Simulation summary

Sn3Si7 in R3m, -2% biaxial strain in the (0001) plane; DFT-PBEsol; average volume per atom 23.3 Å³ per atom
intermetallic CoCu in P6$_3$/mmc, hexagonal; DFT (LDA); enthalpy of formation 0.15 eV/atom
Hf$_3$ZrO$_8$ (hafnium zirconium oxide) in Pmm2, orthorhombic, same cell size and shape as Hf$_3$GeO$_8$; DFT-PBEsol; mean nearest-neighbor separation 2.039 Å; average Zr-site bond length (4 nearest neighbors) 2.052 Å
CoPt in Pm-3m; DFT-PBEsol; density of states N(E) averaged over approximately E$_F$ ± 0.2 eV 1.704 states/eV per atom; Fermi-surface average of v$_F$ 2.370 10⁵ m/s; spin polarization ratio near the Fermi energy -82.73 %; maximum spin magnetic moment on a single atom 1.907 μB [experiment: CoPt (P4/mmm): ordered moment 1.7 μB (powder, for Co, neutron diffraction)]
intermetallic NbCo$_2$ in Fd$\bar{3}$m, cubic, same cell size and shape as MoCo$_2$; DFT-PBEsol; net spin moment 0.00 Bohr magnetons per atom
intermetallic PtPd$_4$ in R$\bar{3}$m, rhombohedral, ε_[0001] = +1%, uniaxial; DFT-r2SCAN; density of states N(E) averaged over approximately E$_F$ ± 0.2 eV 1.855 states/eV per atom
CoNb$_3$S$_6$ (cobalt niobium sulfide) in P6$_3$22, hexagonal; SevenNet-0 (machine-learned potential); average volume per atom 17.0 Å³ per atom
ScInGaN$_3$ (scandium indium gallium nitride) in P3m1, trigonal; PET-MAD-S 1.6 (machine-learned potential); lowest q = 0 optical phonon frequency ν$_{opt}$ (minus sign if imaginary) 92.10 1/cm
Sr$_2$TiSnO$_6$ (strontium titanium tin oxide) in P4/mmm, tetragonal, [110], [001] shear strain component = +6.75%; DFT-PBE; mean nearest-neighbor separation 2.137 Å; shortest Sn–neighbor distance in the first coordination shell 2.022 Å; first-shell Sn bond distance (max.) 2.065 Å
4H-silicon carbide, under biaxial strain of +1.5% in the (0001) plane; DFT-PBE; lowest q = 0 optical phonon frequency ν$_{opt}$ (minus sign if imaginary) 190.8 1/cm; ε$_∞$ (isotropic average) 7.199 [experiment: unstrained SiC (4H, P63mc): electronic permittivity 6.56 (in the basal plane)]
intermetallic CoAgAl in I4mm, tetragonal; MACE-MPA-0 (machine-learned potential); average volume per atom 14.1 Å³ per atom
In$_3$GaO$_6$ (indium gallium oxide) in R3, rhombohedral, [0001], [11$\bar{2}$0] shear strain component = +2.4%; PBE+D3; calculated band-gap energy 1.05 eV
NbWO$_4$ (niobium tungsten oxide) in I$\bar{4}$m2, tetragonal; PET-MAD-S 1.6 (machine-learned potential) (remark: without LO-TO splitting); ω$_{max}$(Γ) 612 1/cm
RbNbF$_3$ (rubidium niobium fluoride) in Pm$\bar{3}$m, cubic, ε_[110] = +1.2%, uniaxial; DFT-PBE; average volume per atom 16.5 Å³ per atom
LuScO$_2$Br$_2$ in P4mm, tetragonal; SevenNet-l3i5+D3(BJ) (machine-learned potential); average volume per atom 18.7 Å³ per atom
CoS in P63/mmc, at 2 GPa; DFT (LDA); density of states N(E) averaged over approximately E$_F$ ± 0.2 eV 0.746 states/eV per atom; Fermi-surface average of v$_F$ 3.168 10⁵ m/s
HfTiO4 in Pc; DFT-PBE; average Ti-site bond length (7 nearest neighbors) 2.140 Å
HfTi$_3$Si$_4$ (hafnium titanium silicide) in Pm, monoclinic, under biaxial strain of +3% in the (001) plane; TPSS; density of states N(E) averaged over approximately E$_F$ ± 0.2 eV 0.314 states/eV per atom
Be$_3$ZnO$_4$ (beryllium zinc oxide) in Amm2, orthorhombic; DFT-r2SCAN; calculated band-gap energy 4.11 eV
GeSn2N4 in P21/m, +1.5% uniaxial strain along [001]; DFT-r2SCAN; lattice parameter a 8.525 Å; unit-cell parameter b 3.306 Å; c 8.744 Å; ρ 5.682 g/cc; mean nearest-neighbor separation 1.924 Å; shortest N–neighbor distance in the first coordination shell 1.832 Å
CoNiSi$_4$ (cobalt nickel silicide) in P4/mmm, tetragonal, under biaxial strain of -1.5% in the (001) plane; DFT-PBEsol; average volume per atom 12.5 Å³ per atom
intermetallic Ag$_3$CuNi$_2$Sn$_2$ in P$\bar{4}$m2, tetragonal; DFT-PBEsol; average volume per atom 15.4 Å³ per atom
CuCdAsBr, two-dimensional (2D) nanosheet; r2SCAN+D3(BJ); density of states N(E) averaged over approximately E$_F$ ± 0.2 eV 0.231 states/eV per atom
SrRuO$_3$ (SRO) in Cmcm, orthorhombic; DFT-PBEsol; average volume per atom 11.9 Å³ per atom [experiment: SrRuO3 (Pnma): volume 12.08 Å³/atom (diffraction)]
In$_2$AlAsSb$_2$ in P3m1, trigonal, under 6 GPa; DFT-PBE; average volume per atom 29.0 Å³ per atom
Sn$_3$PbSi (tin lead silicide) in R3m, rhombohedral; PET-MAD-S 1.6 (machine-learned potential); lowest q = 0 optical phonon frequency ν$_{opt}$ (minus sign if imaginary) 21.09 1/cm
rock-salt lanthanum antimonide, under 1 GPa; TPSS (remark: doubtful); density of states N(E) averaged over approximately E$_F$ ± 0.2 eV 0.144 states/eV per atom
intermetallic HoPtBi in P4$_2$/mmc, tetragonal; DFT-PBEsol; enthalpy of formation -0.78 eV/atom
HgMgSnSe$_2$S$_2$ in C2, monoclinic; GLLB-SC; average electron effective mass 0.24 m_e
intermetallic Hf$_4$Tl$_3$ in P6/mmm, hexagonal; DFT-PBE; density of states N(E) averaged over approximately E$_F$ ± 0.2 eV 0.284 states/eV per atom
ZrSnTe$_4$ (zirconium tin telluride), two-dimensional (2D) nanosheet, isotropic in-plane strain of +0.8%; r2SCAN+D3(BJ); density of states N(E) averaged over approximately E$_F$ ± 0.2 eV 0.253 states/eV per atom; strain energy 1.296 meV per atom; average in-plane stress (tensile positive) 0.475 N/m
Cu2ClI in R-3m; PBEsol+D3(BJ); calculated band-gap energy 0.00 eV